First-principles data

DFT (r2SCAN) gives orthorhombic CrWN₂ (space group Amm2) an avg. Bader vol. (Cr) of 10.0 Å³, an avg. Bader vol. (W) of 10.7 Å³ and an avg. Bader vol. (N) of 10.0 Å³.
DFT (r2SCAN) gives monoclinic AgBi₅Nb₄O₁₈ (space group Cm) an energy offset between the first and second valence bands of 0.11 eV.
DFT (r2SCAN) predicts that tetragonal LaRhAuAl₂ (space group P4/nmm) has a ħω_p of 3.78 eV, a Fermi-surface rms average of v_F of 4.58 ×10⁵ m/s, a ρ_0λ product of 17.9 ×10⁻¹⁶ Ω m², a ħω_p,min of 3.15 eV, a highest plasma frequency ω_p in any direction of 4.05 eV and a ρ_0λ along the best axis of 15.2 ×10⁻¹⁶ Ω m².
r2SCAN+rVV10 predicts that monoclinic ordered Hg₀.₅Zn₀.₅Te (space group Cm) has a Te 5p electron count per atom (filled states) of 4.9 and a tellurium 5p band centre (filled states only, valence band top at zero) of -2.56 eV.
DFT (r2SCAN) predicts that tetragonal ScZrCoRu (space group P4mm) has an unscreened Drude plasma frequency ħω_p of 4.18 eV, a position of the lowest plasmon resonance of 12.70 eV, a solar absorptance α_s (opaque) of 47 %, a daylight transmittance of a 10 nm film of 22 %, a spectral width of the indefinite-permittivity range of 0.00 eV and a mean interband ε″ (800–2500 nm) of 24.
DFT (r2SCAN) gives monoclinic NbO₂F (space group Cc) a K_0 of 23 GPa. In the lab, NbO2F (alloy, Pm-3m) shows a bulk modulus of 24.8 GPa (synchrotron X-ray diffraction in a diamond anvil cell).
DFT (r2SCAN) predicts that 119Sn Mössbauer spectroscopy of rhombohedral BaPdPtSn (space group R3m) has a Sn isomer shift δ (vs. CaSnO₃ or SnO₂) of 1.57 mm/s, a Mössbauer quadrupole splitting of tin of -1.21 mm/s, an electric field gradient V_zz at Sn of 14.6 ×10²¹ V/m² and an EFG asymmetry parameter η at the Sn site of 0.00.
DFT (r2SCAN) gives tetragonal MnPd₁₄Sb (space group P4/mmm) a volume per atom of 15.2 A^3/atom.